{"formula": "ScZrH4", "sg": "R-3m", "xc": "DFT-PBE", "formation energy [eV/atom]": -0.66}
{"formula": "Sr2MoReO6", "sg": "Fm-3m", "xc": "DFT-PBE", "DOS within ~0.2 eV of E_F [states/eV per atom]": 0.340}
{"formula": "SiS2 (silicon disulfide)", "sg": "P3_221", "xc": "DFT-PBEsol", "volume per atom [Å³ per atom]": 21.1, "measured": "SiS2 (I-42d): volume 21.34 Å³/atom (diffraction)"}
{"formula": "ZrGa2-type Al2Ti", "xc": "PET-OMat-S (machine-learned potential)", "volume per atom [Å³ per atom]": 15.9, "measured": "volume 16.09 Å³/atom (diffraction)"}
{"formula": "Bi2Te3 (bismuth telluride)", "case": "atomically thin sheet", "xc": "rSCAN", "VBM depth below vacuum [eV]": 5.72}
{"formula": "Ta2LuYO8", "sg": "C2", "case": "biaxially strained by +2.4% in the (001) plane", "xc": "DFT (r2SCAN)", "cell parameter a [Å]": 7.134, "unit-cell edge length b [Å]": 11.17, "lattice parameter c [Å]": 5.068, "density [g/cm3]": 8.391, "average nearest-neighbour interatomic distance [Å]": 1.961, "minimum first-shell distance around Y [Å]": 2.314}
{"formula": "SnPb3O", "sg": "Pm-3m", "case": "with the lattice vectors of Ca3SnO", "xc": "DFT-PBE", "remark": "doubtful", "DOS within ~0.2 eV of E_F [states/eV per atom]": 0.299}
{"formula": "FeB-type titanium monosilicide", "sg": "Pnma", "case": "under uniaxial strain of +1% in the [010] direction, other dimensions fixed", "xc": "DFT-PBEsol", "remark": "without LO-TO splitting", "top zone-centre optical mode [1/cm]": 454}
{"formula": "Ti2ZrHfSe8", "sg": "C222", "case": "biaxially strained by -0.75% in the (010) plane", "xc": "PET-OMat-S+D3(BJ) (machine-learned potential)", "volume per atom [Å³ per atom]": 23.1}
{"formula": "Pd2Pt2GeSi3", "sg": "Pm", "case": "biaxially strained by +2% in the (001) plane", "xc": "DFT-PBEsol", "DOS within ~0.2 eV of E_F [states/eV per atom]": 0.233, "strain energy per atom [meV/atom]": 8.514, "half-trace of the in-plane stress tensor (compression negative) [GPa]": 4.513}
{"formula": "Ni3Cu3Al2", "sg": "Pmm2", "case": "on the lattice of Ni3Cu3Sn2", "xc": "DFT (r2SCAN)", "average nearest-neighbour interatomic distance [Å]": 2.618, "⟨d_NN⟩ (Al site, 12-fold coordination) [Å]": 2.658}
{"formula": "WP (tungsten phosphide)", "sg": "P-6m2", "case": "biaxially strained by -1.5% in the (0001) plane", "xc": "DFT-PBE", "remark": "without LO-TO splitting", "top zone-centre optical mode [1/cm]": 405}
{"formula": "In3GaTeSe3", "sg": "Pm", "case": "-2.25% biaxial strain in the (001) plane", "xc": "r²SCAN+D3(BJ)", "cell parameter a [Å]": 6.811, "unit-cell edge length b [Å]": 3.940, "lattice parameter c [Å]": 8.929, "density [g/cm3]": 5.596, "average nearest-neighbour interatomic distance [Å]": 2.580, "minimum first-shell distance around Ga [Å]": 2.462}
{"formula": "Cd2MgS3", "sg": "Pmn2_1", "xc": "DFT (LDA)", "CBM effective mass [m_0]": 0.17}
{"formula": "Pt2TiSe6", "sg": "P-3m1", "xc": "SCAN", "DOS within ~0.2 eV of E_F [states/eV per atom]": 0.226}
{"formula": "ordered GaTe0.5Se0.5", "sg": "P3m1", "case": "biaxially strained by -0.8% in the (0001) plane", "xc": "MACE-MPA-0+D3(BJ) (machine-learned potential)", "remark": "without LO-TO splitting", "top zone-centre optical mode [1/cm]": 275}
{"formula": "ZnPbTe2", "case": "atomically thin sheet, strained +1% along both in-plane axes", "xc": "AM05", "remark": "doubtful", "electron affinity [eV]": 4.24}
{"formula": "ZrLi2TeO6", "sg": "R3", "xc": "DFT-PBE", "lowest optical phonon frequency at Γ (imaginary shown as negative) [1/cm]": 162.2, "relative permittivity ε_r (electronic contribution, averaged over directions)": 4.362, "isotropically averaged refractive index n(λ → ∞)": 2.088, "birefringence (n_e − n_o)": 0.054}
{"formula": "HfSeTe", "case": "atomically thin sheet, strained +0.75% along both in-plane axes", "xc": "DFT (r2SCAN)", "VBM depth below vacuum [eV]": 5.09}
{"formula": "Ru2SrPbO6", "sg": "Imm2", "xc": "DFT-PBE", "density [g/cm3]": 7.840, "average nearest-neighbour interatomic distance [Å]": 2.112, "cell parameter a [Å]": 5.597, "unit-cell edge length b [Å]": 7.892, "lattice parameter c [Å]": 5.687, "⟨d_NN⟩ (Pb site, 12-fold coordination) [Å]": 2.821}
{"formula": "HfCl4 (hafnium tetrachloride)", "sg": "P2/c", "xc": "rev-vdW-DF2", "remark": "doubtful", "hole effective mass (harmonic mean over directions) [m_0]": 1.671}
{"formula": "Al4As3", "sg": "R-3m", "xc": "DFT-PBE", "DOS within ~0.2 eV of E_F [states/eV per atom]": 0.298}
{"formula": "HfSnO4", "sg": "Cmmm", "xc": "DFT-PBEsol", "density [g/cm3]": 8.084, "average nearest-neighbour interatomic distance [Å]": 2.072, "cell parameter a [Å]": 6.786, "unit-cell edge length b [Å]": 6.835, "lattice parameter c [Å]": 3.199, "⟨d_NN⟩ (Hf site, 6-fold coordination) [Å]": 2.083}
{"formula": "chalcopyrite AgInS2", "sg": "I-42d", "case": "-2% biaxial strain in the (110) plane", "xc": "DFT (r2SCAN)", "strain perpendicular to the (110) plane [%]": 2.198}
{"formula": "In2Sc5N7", "sg": "C2/m", "case": "biaxially strained by -0.75% in the (001) plane", "xc": "DFT-PBEsol", "CBM effective mass [m_0]": 0.37}
{"formula": "ordered Sn0.25Ge0.75Se", "sg": "Pm", "case": "biaxially strained by +1.5% in the (001) plane", "xc": "rev-vdW-DF2", "hole effective mass (harmonic mean over directions) [m_0]": 0.495, "strain energy per atom [meV/atom]": 2.749, "half-trace of the in-plane stress tensor (compression negative) [GPa]": 1.216}
{"formula": "Sr2ZrTiO6", "sg": "I4/m", "xc": "DFT-PBE", "formation energy [eV/atom]": -3.20}
{"formula": "NbAsI", "sg": "Cm", "case": "uniaxially strained by -4.5% along [100]", "xc": "DFT-PBE", "cell parameter a [Å]": 18.66, "unit-cell edge length b [Å]": 3.612, "lattice parameter c [Å]": 7.012, "density [g/cm3]": 6.222, "average nearest-neighbour interatomic distance [Å]": 2.627, "minimum first-shell distance around Nb [Å]": 2.482}
{"formula": "GeSc2TiO6", "sg": "R3", "xc": "MACE-MPA-0 (machine-learned potential)", "volume per atom [Å³ per atom]": 12.2}
{"formula": "InGa3Se4", "sg": "P3m1", "xc": "PBE+D3(BJ)", "formation energy [eV/atom]": -0.52}
{"formula": "Hf2TiSiO8", "sg": "I-4m2", "case": "+1.2% shear strain between [110] and [001]", "xc": "LAK", "hole effective mass (harmonic mean over directions) [m_0]": 4.638, "strain energy per atom [meV/atom]": 0.423, "shearing stress (τ) [GPa]": 0.786}
{"formula": "ordered Hf0.75Zr0.25N", "sg": "R-3m", "case": "under biaxial strain of +3% in the (10-10) plane, other dimensions fixed", "xc": "DFT-PBE", "average nearest-neighbour interatomic distance [Å]": 2.281, "minimum first-shell distance around Hf [Å]": 2.255, "longest Hf–neighbour distance in the first coordination sphere [Å]": 2.333}